compound	symmetry	functional	ω_max(Γ) in HSE06 without LO-TO splitting [cm-1]	band strength A of the most intense infrared absorption with the HSE06 hybrid functional [km/mol per formula unit]	total IR intensity per unit volume (HSE06) [km/mol per Å³]	HSE06-calculated ratio of the strongest infrared line's strength to the summed strength of all lines [%]	HSE06 frequency of the most intense IR mode [cm-1]	observed
Cr2MgO4	Fd-3m, No. 227	DFT-HSE06	693	2798	64.23	60	474	highest zone-centre phonon = 684 cm⁻¹ (single crystal, Raman)
CaCu2O4	I41/a	DFT-HSE06	691	1193	44.14	35	673	-